Simulation summary

Calculations on CuAlSiSe4 (space group I-4, No. 82) with HSE (remark: without LO-TO splitting) yield a highest Γ-point phonon frequency of 428 cm-1.
With vdW-DF2, we obtain for MgLa3O (space group Pm-3m, No. 221) (remark: without LO-TO splitting) a highest Γ-point phonon frequency of 295 cm-1.
Calculations on NiW3B4 (space group Cm, No. 8) (+5.4% shear strain between [100] and [010]) with MACE-MPA-0 (machine-learned potential) (remark: without LO-TO splitting) yield a highest Γ-point phonon frequency of 586 cm-1.
With r²SCAN, we obtain for HfZrGe2O8 (space group Cm, No. 8) (remark: without LO-TO splitting) a highest Γ-point phonon frequency of 797 cm-1.
Calculations on Mg6S2Te3Se (space group Cm, No. 8) with PET-MAD-S 1.6 (machine-learned potential) (remark: without LO-TO splitting) yield a highest Γ-point phonon frequency of 362 cm-1.
With PET-OMAD-S (machine-learned potential), we obtain for AgCd2AlTe4 (space group I-42m, No. 121) (remark: without LO-TO splitting) a highest Γ-point phonon frequency of 299 cm-1.
Calculations on Sr2CdO3 (space group Imm2, No. 44) (+2.4% biaxial strain in the (001) plane) with GGA-PBEsol (remark: without LO-TO splitting) yield a highest Γ-point phonon frequency of 450 cm-1.
Calculations on HfNb3C4 (space group Pm-3m, No. 221) with r²SCAN (remark: without LO-TO splitting) yield a highest Γ-point phonon frequency of 641 cm-1.
Calculations on ZrNb2N (space group P4/nmm) with PET-OMat-S (machine-learned potential) (remark: without LO-TO splitting) yield a highest Γ-point phonon frequency of 526 cm-1.
With rVV10, we obtain for CaAgSCl (space group R-3m, No. 166) (remark: without LO-TO splitting) a highest Γ-point phonon frequency of 284 cm-1.
Calculations on BaEu3Zn2 (space group P4mm) with r²SCAN (remark: without LO-TO splitting) yield a highest Γ-point phonon frequency of 119 cm-1.
Calculations on LaNiCuGa (space group R3m, No. 160) (+1.5% uniaxial strain along [1-100]) with MACE-MPA-0 (machine-learned potential) (remark: without LO-TO splitting) yield a highest Γ-point phonon frequency of 201 cm-1.
With HSE03, we obtain for YSi2 (space group I4/mmm, No. 139) (remark: without LO-TO splitting) a highest Γ-point phonon frequency of 519 cm-1.
With r²SCAN+rVV10, we obtain for PtPbS2Se (space group C2/m, No. 12) (on the lattice of PtGeS2Se) (remark: doubtful: a control may not isolate what it is meant to, or may not be quite as described; without LO-TO splitting) a highest Γ-point phonon frequency of 382 cm-1.
Calculations on rock salt InSe (+1.5% biaxial strain in the (001) plane) with HSE (remark: without LO-TO splitting) yield a highest Γ-point phonon frequency of 117 cm-1. As measured, unstrained InSe (gamma (layered), R3m) has a highest zone-centre phonon of 227 cm⁻¹ (Raman).
With LDA, we obtain for Mg2CdZn2S5 (space group I-4m2, No. 119) (remark: without LO-TO splitting) a highest Γ-point phonon frequency of 421 cm-1.
Calculations on In2Al5As6Sb (space group R3m, No. 160) (-2.25% biaxial strain in the (0001) plane) with GGA-PBEsol (remark: without LO-TO splitting) yield a highest Γ-point phonon frequency of 371 cm-1.
With GGA-PBEsol, we obtain for NiPt4Al5 (space group P4/mmm, No. 123) (remark: without LO-TO splitting) a highest Γ-point phonon frequency of 372 cm-1.
Calculations on NaPbTeF (space group P4/nmm, No. 129) (at 6 GPa) with GGA-PBEsol (remark: without LO-TO splitting) yield a highest Γ-point phonon frequency of 292 cm-1.
Calculations on Hf2SSe2Te (space group P3m1, No. 156) with rVV10 (remark: without LO-TO splitting) yield a highest Γ-point phonon frequency of 281 cm-1.
With HSEsol, we obtain for D022 VNi3 (+1.5% biaxial strain in the (001) plane) (remark: without LO-TO splitting) a highest Γ-point phonon frequency of 279 cm-1.
With PET-OMAD-S (machine-learned potential), we obtain for ScInAl2N4 (space group R-3m) (remark: without LO-TO splitting) a highest Γ-point phonon frequency of 712 cm-1.
Calculations on TiVMoRu (space group F-43m, No. 216) with MACE-MPA-0 (machine-learned potential) (remark: without LO-TO splitting) yield a highest Γ-point phonon frequency of 242 cm-1.
With GGA-PBEsol, we obtain for MgPtSn (space group F-43m, No. 216) (remark: without LO-TO splitting) a highest Γ-point phonon frequency of 242 cm-1.